1. Ta5NbCN2 (space group P1): DFT-PBE V/N 13.6 Å^3/atom
2. ilmenite MgSnO3, aluminum on the tin site (Al(Sn)), 25% Al: DFT-r2SCAN cell parameter a 5.182 angstrom, c 14.02 angstrom, avg. dopant–NN distance (6 neighbors) 1.942 angstrom, ΔV_atom/V_atom -3.723 %
3. Cu4Al3 (space group R-3m), (11-20) surface, 5.4 Å film: MACE-MPA-0 (machine-learned potential) surface energy γ 1.11 J m⁻²
4. hexagonal ZnSe, (11-20)-oriented surface, 8.1 Å film: Stillinger-Weber (force field) surface energy γ 0.95 J m⁻²; vs measured: ZnSe (F-43m): surface energy = 0.6 J/m² ((110) face, fracture energy, fracture experiments)
5. K4PtNiH4 (space group P4/mmm), (110)-oriented surface, 5.7 Å film: HSEsol calculated lowest direct bandgap 1.240 eV
6. SnSeS (space group Imma), (110)-oriented surface, 5.4 Å film: PET-MAD-S 1.6 (machine-learned potential) surface energy γ 0.33 J m⁻²
7. Ti4PdPt3Sn3Si (space group R3m): DFT-r2SCAN V/N 19.0 Å^3/atom
8. WMoS2Se2 (space group Pm): GFN1-xTB (tight binding) (remark: doubtful: it relaxed to a cell whose proportions differ from the given one's by over 8%) B0 54 GPa
9. GaAl2PAs2 (space group Imm2), (010)-oriented surface, 18.0 Å film: MACE-MPA-0+D3(BJ) (machine-learned potential) surface energy γ 0.91 J m⁻²
10. Zr6C5N (space group P-31m): MACE-MPA-0 (machine-learned potential) B0 228 GPa
11. Be12Ti (space group C2/m), neutral vacancy on the beryllium sublattice (V(Be)) (12-fold site), 26-atom cell, Ti-rich: r²SCAN+rVV10 (remark: doubtful: it includes the strain energy of another functional's geometry) E_form 1.62 eV
12. Ti4GaAlC2 (space group P-6m2), neutral titanium-on-gallium antisite defect (Ti(Ga)), 32-atom cell, from the pure elements: DFT-PBE E_form 1.60 eV
13. L12 TiZn3: DFT-PBEsol calculated energy band gap 0.00 eV
14. cubic perovskite RbMgF3, neutral vacancy on the magnesium sublattice (V(Mg)), 40-atom cell, from the pure elements: PBE+D3 (remark: doubtful: it includes the strain energy of another functional's geometry) E_form 12.66 eV
15. 6H-ZnS, (10-10)-oriented surface, 7.8 Å film: DFT (LDA) calculated energy band gap 0.83 eV; vs measured: bulk ZnS (6H, P63mc): band gap = 3.84 eV
16. HfSiO4 (space group F-43m): DFT-PBE V/N 23.8 Å^3/atom; vs measured: HfSiO4 (I41/amd): volume = 10.73 Å³/atom (diffraction)
17. HfTeS2, chlorine on the tellurium site (Cl(Te)) in a sheet, 25% Cl: RPBE (remark: doubtful) work function 5.07 eV
18. orthorhombic ZrRuP, (010)-oriented surface, 3.9 Å film: DFT-r2SCAN density of states within about 0.2 eV of the Fermi energy 0.711 states/eV per atom
19. MgO (space group Fm-3m), (110)-oriented surface, 12.0 Å film: MS2 (remark: doubtful: it includes the strain energy of another functional's geometry) surface energy γ 2.40 J m⁻²; vs measured: MgO (Fm-3m): mean surface energy = 1.2 J/m² (approximate experimental value)
20. ordered In0.5Ga0.5P (space group P3m1), (11-20)-oriented surface, 4.0 Å film: HSE06@PBE ionisation energy 6.10 eV
21. Pb2SnCd2S5 (space group R3m), (11-20)-oriented surface, 6.0 Å film: DFT (LDA) calculated lowest direct bandgap 0.310 eV
22. ordered Ge0.4Si0.6 (space group C2/m): DFT-PBE (remark: doubtful: the k-points may have missed a band edge, or a crossing of bands) calculated width of the largest electronic gap close to EF 0.614 eV, calculated electronic gap between occupied and empty levels 0.614 eV
23. Hf5Zr2N7 (space group Immm): MACE-MPA-0 (machine-learned potential) E_form -1.80 eV atom⁻¹
24. PtS2 (space group P-3m1): PBE+D3(BJ) cell parameter a 3.584 angstrom, c 4.643 angstrom; vs measured: a = 3.55 Å (CdI2 type)